Computed values

When GaAlO3 in Pmn21 (+1% biaxial strain in the (001) plane) is calculated with DFT-PBE, the electron band mass is 0.37 mₑ. When Ag3Bi2SbSe6 in P-3m1 is calculated with DFT-r2SCAN, the average volume per atom is 24.4 Å³ per atom. We ran DFT (LDA) on PbAl$_{2}$ZrO$_{6}$ in R32, #155 and found that its computed minimum direct band gap is 2.689 eV. When Ba$_{3}$SrNb$_{2}$O$_{9}$ in P6$_{3}$/mmc, #194 is calculated with DFT-PBE, the hole effective mass m$_{h}$* harmonically averaged over directions is 2.364 mₑ. When YInGa$_{2}$O$_{6}$ in R3, #146 is calculated with DFT-r2SCAN, the electron band mass is 0.29 mₑ. We ran DFT-r2SCAN on Hf$_{2}$TaTiO$_{8}$ in Pmm2, #25 (remark: doubtful: it includes the strain energy of another functional's geometry) and found that its formation energy is -3.35 eV atom⁻¹. We ran PET-MAD-S 1.6 (machine-learned potential) on Sc2B3N5 in C2 and found that its K$_{0}$ is 207 GPa. We ran DFT-PBEsol on cubic SrSnO$_{3}$ (at 4 GPa) (remark: doubtful) and found that its hole effective mass m$_{h}$* harmonically averaged over directions is 0.969 mₑ. When MgGeO$_{3}$ in C2/m, #12 (-1% biaxial strain in the (001) plane) is calculated with DFT-PBEsol (remark: doubtful), the hole effective mass m$_{h}$* harmonically averaged over directions is 2.815 mₑ. When WTiO4 in P21/c is calculated with PET-OMat-S (machine-learned potential), the average volume per atom is 11.6 Å³ per atom. We ran DFT-PBEsol on Ba$_{2}$HfZrO$_{6}$ in P4/mmm, #123 and found that its average volume per atom is 14.4 Å³ per atom. When ordered W$_{0.5}$Mo$_{0.5}$O$_{3}$ in P4/mmm, #123 is calculated with DFT (LDA), the average volume per atom is 13.5 Å³ per atom. When ZrO$_{2}$ in P4$_{2}$/nmc, #137 (-1.2% biaxial strain in the (110) plane) is calculated with DFT-PBE (remark: without LO-TO splitting), the highest optical phonon frequency at Γ is 634 1/cm. In experiments on unstrained ZrO2 (tetragonal, P42/nmc), the highest zone-centre phonon is 648 cm⁻¹ (powder, Raman spectroscopy). We ran DFT-PBE on BiTe in Fm$\bar{3}$m, #225 (+1.5% biaxial strain in the (110) plane) and found that its lowest zone-centre optic mode frequency (negative when imaginary) is 81.64 1/cm. We ran vdW-DF-cx on SrRuO$_{3}$ in I4/mcm, #140 (+1.2% biaxial strain in the (001) plane) and found that its net magnetic moment μ is 0.30 Bohr magnetons per atom. As measured, unstrained SrRuO3 (orthorhombic) has a saturation moment per atom of 0.28 μB (low temperature). We ran HSE06@PBE on SnPbSTe in R3m, #160 and found that its computed band-gap energy is 0.39 eV.